Calculated properties

KHgN3O6 in R3
functional: HSE06
calculated Eg: 2.69 eV

orthorhombic palladium monosilicide, at 4.5 gigapascals
functional: PBEsol+DMFT
calculated Eg: 0.00 eV
experimental value: PdSi (B31, Pnma) at ambient pressure: band gap 0 eV (a metal, no gap)

MgFeRh4Al2 in P4/mmm
functional: PBEsol
calculated Eg: 0.00 eV

C2H12F6N6Ti in C2/m, (001)-plane biaxial strain: -1.2%
functional: GW (G₀W₀@r2SCAN)
calculated Eg: 6.99 eV

Zr3SSe5 in Cm
functional: r2SCANh
calculated Eg: 1.18 eV

ordered CsLaTe0.5Se1.5 in P3m1, +3% equibiaxial strain in (11-20), other strain components zero
functional: PBE0
calculated Eg: 3.04 eV

Ru3Ge in P6_3/mmc
functional: HSE06
calculated Eg: 0.00 eV

cubic strontium titanate in Pm-3m, (111)-plane biaxial strain: -1.2%
functional: evGW@r2SCAN
calculated Eg: 4.29 eV
experimental value: unstrained SrTiO3 (Pm-3m): band gap 3.2 eV (bulk)

Na2CO3 (sodium carbonate) in P6_3/mmc
functional: M06-SX
calculated Eg: 5.31 eV

CsNbCl6 (cesium hexachloroniobate(V)) in R-3m
functional: PBE0
calculated Eg: 4.06 eV

ordered PbS0.2Te0.4Se0.4 in Imm2, +1.5% uniaxial deformation along [010]
functional: B1WC
calculated Eg: 0.96 eV

Cr3S4 in R-3
functional: PBEsol
calculated Eg: 0.00 eV

Nb3Ru4Sn in R-3m
functional: optB88-vdW
calculated Eg: 0.00 eV

WMoRuCo5 in C2
functional: PBEsol
calculated Eg: 0.00 eV

Sb2S3 (antimony trisulfide) in R-3c, lattice fixed to that of Sb2Se3
functional: PBE0
calculated Eg: 2.38 eV
experimental value: unstrained Sb2S3 (orthorhombic stibnite, Pnma): band gap 1.7 eV (single crystal, optical absorption)

SnMoS4, freestanding sheet
functional: HSE06
calculated Eg: 0.19 eV

RbCr5S8 in C2/m, (001)-plane biaxial strain: +0.5%
functional: r2SCAN
calculated Eg: 0.82 eV

B-tantalum pentoxide, ε = -4.5% along [100], all other strain components zero
functional: GW (G₀W₀@r2SCAN)
calculated Eg: 5.00 eV
experimental value: unstrained Ta2O5 (phase not stated): band gap 3.9 eV

K2LiMnH6 in P-3m1
functional: HSE06
calculated Eg: 2.80 eV

ZrS3 in P21/m, +2.25% shear strain between [001] and [010]
functional: rev-vdW-DF2
calculated Eg: 1.04 eV
experimental value: unstrained ZrS3 (ZrSe3 type, P21/m): optical gap 2.2 eV (optical absorption)

CdRuNi2C in P4/mmm, +3% uniaxial deformation along [100]
functional: r2SCAN
calculated Eg: 0.00 eV

Ba2MnN3 in P-1
functional: HSE06
calculated Eg: 1.30 eV

AgCuGa2Te3Se in Cm
functional: r2SCAN
calculated Eg: 0.00 eV

In4Al2PAs5 in P3m1
functional: WC
calculated Eg: 0.23 eV